DFT results

formula & symmetry & system & theory & remark & result & experiment \\
\hline
Cu4 Pt3 & No. 160 & under biaxial strain of +2% in the (0001) plane, other dimensions fixed & MEAM (force field) & - & total energy per atom referenced to zero strain 14.64 meV per atom; average in-plane stress (σ$_{xx}$ + σ$_{yy}$)/2 (tensile > 0) 8.111 GPa & - \\
Zr4NO & I41md & -3% uniaxial strain along [001], other dimensions held & GGA-PBEsol & doubtful: the average over energy may be far from the value at the Fermi level itself, and can even change the other way & density of states within about 0.4 eV of the Fermi energy 0.492 states/eV per atom & - \\
Au1 C1 Cr1 Sc2 & No. 65 & parallel spins & mBEEF & - & density of states within about 0.4 eV of the Fermi energy 0.511 states/eV per atom; spin polarization near E$_F$ -3.40 %; highest spin moment of any atom 2.753 μB & - \\
C2N2 & Pbca & at 2 GPa & rev-vdW-DF2 & - & directional harmonic mean hole mass ⟨1/m$_h$*⟩⁻¹ 2.544 m_e & - \\
C5 Hf1 Nb1 Ta2 Zr1 & No. 44 & ε$_{biax}$ = -1.5% in the (001) plane & GGA-PBEsol & - & average volume per atom 11.3 A^3/atom & - \\
Ca2 N2 Sr1 & No. 164 & - & GGA-PBEsol & without LO-TO splitting & highest optical phonon frequency at Γ 395 cm-1 & - \\
Ag1 In1 S1 Se1 & No. 160 & - & PET-OMAD-S (machine-learned potential) & - & average volume per atom 20.4 A^3/atom & - \\
Cd1 Ge5 Se4 Te2 & No. 25 & - & rMS-RPBEl & doubtful: it includes the strain energy of another functional's geometry & ΔE$_f$ 0.04 eV per atom & - \\
CuCd2ScTe4 & C2 & - & PET-OMAD-S (machine-learned potential) & - & energy difference ΔE with respect to the I$\bar{4}$2m ordered configuration -1.583 meV per atom & - \\
C$_8$H$_7$BrO$_2$ & No. 2 & - & r2SCAN+D4 & - & theoretical minimum direct band gap 2.631 eV & - \\
H1 Li1 Se1 & No. 9 & - & HSE06 hybrid DFT & - & strong-absorption onset (α = 10 μm⁻¹) 5.140 eV; reflectance at 589 nm 10.84 %; index of refraction at 589 nm 1.982; imaginary refractive index (589 nm) 0.000; index of refraction at 193 nm 2.957; imaginary refractive index (193 nm) 0.637 & - \\
Ag1 Ga1 Te2 & No. 38 & -0.8% uniaxial deformation along [010] & r2SCAN meta-GGA & - & average volume per atom 31.1 A^3/atom & unstrained Ag1 Ga1 Te2 (I-42d): volume = 29.51 Å³/atom (diffraction) \\
Ag2 Co2 Ir3 & No. 8 & under biaxial strain of +1.6% in the (001) plane, other dimensions fixed & HISS & - & density of states within about 0.2 eV of the Fermi energy 0.266 states/eV per atom; spin polarization near E$_F$ 17.61 %; highest spin moment of any atom 2.335 μB & - \\
Cd1 Mg5 & No. 38 & - & rMS-RPBEl & - & average volume per atom 22.7 A^3/atom & - \\
CdHg3MgSe5 & Imm2 & at 4.5 GPa & r2SCAN meta-GGA & - & unit cell dimension a 4.259 angstrom; b 4.259 angstrom; c-axis length 29.44 angstrom; volumetric mass density 7.050 g/cm³; average nearest-neighbor distance 2.575 angstrom; shortest Cd–X distance (X in the first shell) 2.593 angstrom & - \\
β1-Cu$_3$Al & - & +1% axial strain along [111] at fixed cross-section & r2SCAN meta-GGA & - & density of states within about 0.2 eV of the Fermi energy 0.256 states/eV per atom; average v$_F$ 12.26 10⁵ m/s; total energy per atom referenced to zero strain 0.972 meV per atom; stress along the uniaxial loading direction (positive for tension) 2.936 GPa & - \\
Ga5As2Sb3 & I-4m2 & +1.6% uniaxial strain along [110] & MACE-MPA-0+D3(BJ) (machine-learned potential) & - & total energy per atom referenced to zero strain 0.877 meV per atom; stress along the uniaxial loading direction (positive for tension) 0.686 GPa & - \\
Lu2SeO5 & Aem2 & - & r2SCAN+rVV10 & - & ΔE$_f$ -2.78 eV per atom & - \\
C$_{16}$H$_{14}$IN$_3$S$_2$ & No. 1 & - & TASK & - & theoretical minimum direct band gap 3.431 eV & - \\
As2 Cd1 Sn1 & No. 40 & - & TM & - & density of states within about 0.4 eV of the Fermi energy 0.122 states/eV per atom & - \\
H2 S1 Sr2 & No. 164 & - & GGA-PBEsol & - & average electron effective mass 0.58 m_e & - \\
La6 O12 U1 & No. 148 & - & GGA-PBEsol & - & total (electronic + ionic) dielectric constant 17.6 & - \\
ordered Zr$_5$Cu$_2$In$_{0.5}$Ga$_{0.5}$ & No. 65 & under an applied pressure of 10 GPa & GGA-PBEsol & - & average volume per atom 17.3 A^3/atom & - \\
Cu4 Fe1 S7 Si2 & No. 5 & - & r2SCAN meta-GGA & not the ground state & directional harmonic mean hole mass ⟨1/m$_h$*⟩⁻¹ 0.633 m_e; highest spin moment of any atom 3.299 μB & - \\